MgHgS2 (R3m)
functional: PBE
volumetric mass density: 4.805 g cm⁻³
mean nearest-neighbour (NN) spacing: 2.501 Å
unit-cell parameter a: 4.146 Å
⟨d_NN⟩ (Hg site, 4-fold coordination): 2.580 Å

tetragonal Cd2SSe (P4/mmm), -0.8% [001] uniaxial strain
functional: r2SCAN+D4
mean atomic volume: 21 Å3/atom

orthorhombic YSc2In2N5 (yttrium scandium indium nitride) (Amm2)
functional: LDA
remark: doubtful: it includes the strain energy of another functional's geometry
E − E(I4mm ordering): -0.700 meV atom⁻¹

rhombohedral GaIn4P3As2 (R3m), under biaxial strain of +2.4% in the (0001) plane
functional: PBEsol
(0001) out-of-plane strain: -1.372 %

orthorhombic intermetallic FeCoPtNi (Pmmm), +1.5% [010] uniaxial strain
functional: PBEsol
unit-cell parameter a: 3.566 Å
lattice parameter b: 3.671 Å
lattice parameter c: 3.679 Å
volumetric mass density: 12.71 g cm⁻³
mean nearest-neighbour (NN) spacing: 2.559 Å
shortest Ni–neighbor distance in the first coordination shell: 2.559 Å

tetragonal RuPtCo4Si6 (ruthenium platinum cobalt silicide) (I-42m)
functional: PET-OMat-S (machine-learned potential)
polycrystalline shear modulus in the Voigt-Reuss-Hill approximation: 35.02 GPa
VRH Young's modulus: 98.64 GPa
C11: 238.9 GPa
C12: 137.5 GPa
C13: 162.9 GPa
C33: 210.7 GPa

Ru4GeSi3 (R3)
functional: PET-OMAD-S+D3(BJ) (machine-learned potential)
ΔH_f: -0.7 eV per atom

AlSb (F-43m), -3% uniaxial strain along [111]
functional: LDA
ΔE vs. the undeformed cell: 7.637 meV atom⁻¹
axial stress under uniaxial loading (tensile positive): -2.857 GPa

orthorhombic InAl2As3 (indium aluminum arsenide) (C222), +1.6% uniaxial deformation along [010], cell otherwise fixed
functional: HSE06@PBE
calculated band-gap energy: 1.7 eV

Ni3Ga (Pm-3m)
functional: r²SCAN
remark: without LO-TO splitting
highest-frequency Γ mode without LO–TO splitting: 289 cm^-1

GeSe, atomically thin sheet
functional: PBE
hole effective mass (harmonic mean over directions): 1.816 m_e

α-NaS (P-62m)
functional: GLLB-SC
calculated band-gap energy: 2.1 eV

Ti2Co12P7 (P-6)
functional: SevenNet-0 (machine-learned potential)
ΔH_f: -0.8 eV per atom

trigonal Ga6SbAs5 (P3m1), under biaxial strain of +1.5% in the (11-20) plane
functional: PBEsol
mean atomic volume: 24 Å3/atom

rock-salt YS
functional: r²SCAN
incompressibility: 100 GPa
experimental value: bulk modulus 96.95 GPa (single crystal, from ultrasonic single-crystal elastic constants)

hexagonal Mg2ScSe3F (P-6m2)
functional: PET-OMat-S (machine-learned potential)
remark: without LO-TO splitting
highest-frequency Γ mode without LO–TO splitting: 337 cm^-1

orthorhombic intermetallic Fe3Co (Cmmm), +3% [010] uniaxial strain
functional: PBE
unit-cell parameter a: 2.801 Å
lattice parameter b: 4.150 Å
lattice parameter c: 8.036 Å
volumetric mass density: 8.050 g cm⁻³
mean nearest-neighbour (NN) spacing: 2.443 Å
shortest Fe–neighbor distance in the first coordination shell: 2.436 Å

Ag2PbGeO4 (P-3m1)
functional: PBE+D3(BJ)
remark: doubtful: it includes the strain energy of another functional's geometry
ΔH_f: -0.6 eV per atom

trigonal YGa2Al3N6 (yttrium gallium aluminum nitride) (P3m1)
functional: PBE
volumetric mass density: 4.476 g cm⁻³
mean nearest-neighbour (NN) spacing: 1.951 Å
unit-cell parameter a: 3.252 Å
lattice parameter c: 15.93 Å
⟨d_NN⟩ (Y site, 4-fold coordination): 2.177 Å

cubic CoGe
functional: SevenNet-0 (machine-learned potential)
incompressibility: 163 GPa

TiWAl6 (C2/m)
functional: PBEsol
mean atomic volume: 15 Å3/atom

TiNbGe2 (Amm2)
functional: PBE
mean atomic volume: 17 Å3/atom

monoclinic Zn2CdSeTe2 (Cm), under biaxial strain of +2.4% in the (010) plane
functional: vdW-DF2
calculated band-gap energy: 0.3 eV

ZrWN2 (R-3m)
functional: PBE
ΔH_f: -0.8 eV per atom

trigonal intermetallic Au5Pd3Sn8 (P-3m1)
functional: PBE
ΔH_f: -0.2 eV per atom

monoclinic HfTi3O8 (hafnium titanium oxide) (P2), +1% [001] uniaxial strain
functional: PBEsol
mean atomic volume: 11 Å3/atom

α-cristobalite SiO2
functional: PBE
relative energy E_rel (reference: Fddd structure): -15.24 meV atom⁻¹

fluorite-type CoSi2
functional: PBE
lowest zone-center optical phonon frequency (negative if imaginary): 324.4 cm^-1

Al5BAs6 (P3m1)
functional: PBEsol
ΔH_f: -0.2 eV per atom

tetragonal ZrO2
functional: GLLB-SC
remark: doubtful
hole effective mass (harmonic mean over directions): 2.047 m_e

CuCl2 (R-3m)
functional: PBE+D3(BJ)
calculated band-gap energy: 0.0 eV

monoclinic Sn2GeSiO8 (C2/m)
functional: HSE06
calculated band-gap energy: 3.6 eV